First-principles data

Task: estimate the GGA-PBEsol result for CaMg2Se3 in P-3m1 (on the lattice of CaMg2S3).
Answer: calculated minimum direct energy gap 2.843 eV

Task: estimate the GGA-PBEsol result for tetragonal ordered Ga$_{0.75}$Al$_{0.25}$P in #115 (+1.5% equibiaxial strain in (001), other strain components zero).
Answer: calculated minimum direct energy gap 1.443 eV

Task: estimate the N12-SX result for monoclinic Mg$_{3}$Zn$_{3}$S$_{2}$Te$_{3}$Se in #8 (uniaxial [010] strain of -1%).
Answer: calculated minimum direct energy gap 2.530 eV

Q: What does rSCAN give for orthorhombic InAl$_{4}$P$_{3}$As$_{2}$ in #44 (under biaxial strain of -2.4% in the (001) plane)?
A: The calculated minimum direct energy gap is 1.948 eV.

Q: What does HSE give for rhombohedral Sr$_{2}$PdSe in #166?
A: The calculated minimum direct energy gap is 0.918 eV.

Q: What does HSE06+D3(BJ) give for Sb2SSeTe in P21/m ((010) biaxial strain, ε = +1%)?
A: The calculated minimum direct energy gap is 0.463 eV, the strain energy is 1.160 meV atom⁻¹ and the average in-plane stress (tensile positive) is 0.637 GPa.

Q: What does HSE give for SrCaPb2TeS3 in Pm (on the lattice of SrCaSn2TeS3)?
A: The calculated minimum direct energy gap is 2.267 eV.

Task: estimate the OFR2 result for monoclinic Hg$_{3}$STe$_{2}$ in #5.
Answer: calculated minimum direct energy gap 1.000 eV

Task: estimate the DD-RSH-CAM+SOC result for orthorhombic MgSi$_{2}$O$_{5}$ in #63.
Answer: calculated minimum direct energy gap 9.104 eV

Experimentally, SnSe2 (P-3m1) has a smallest direct gap of 1.62 eV (optical measurement).
Q: What does HISS+SOC give for cubic SnSe$_{2}$ in #227?
A: The calculated minimum direct energy gap is 1.238 eV.

Q: What does TASK give for monoclinic SbSeCl in #12 (under biaxial strain of +2% in the (100) plane)?
A: The calculated minimum direct energy gap is 2.216 eV.

Q: What does r2SCANh+SOC give for tetragonal La$_{2}$Zr$_{2}$O$_{5}$Se$_{2}$ in #139 (at p = 6 GPa)?
A: The calculated minimum direct energy gap is 2.541 eV.

Task: estimate the r²SCAN result for rhombohedral In$_{3}$Al$_{2}$P$_{2}$Sb$_{3}$ in #160 (remark: doubtful: the gap is so narrow that the bands may be crossed or inverted).
Answer: calculated minimum direct energy gap 0.038 eV

Task: estimate the HISS result for rhombohedral Pb$_{3}$SnS$_{3}$Se in #160 (remark: doubtful: the cell may not be fully relaxed).
Answer: calculated minimum direct energy gap 0.680 eV

Task: estimate the GGA-PBEsol result for tetragonal Cs$_{2}$AsCl$_{5}$ in #107 (fixed Fr$_{2}$AsCl$_{5}$ cell).
Answer: calculated minimum direct energy gap 3.315 eV

Task: estimate the HSE result for InGaAlAs3 in Imm2 (on the lattice of InGaAlP3).
Answer: calculated minimum direct energy gap 1.966 eV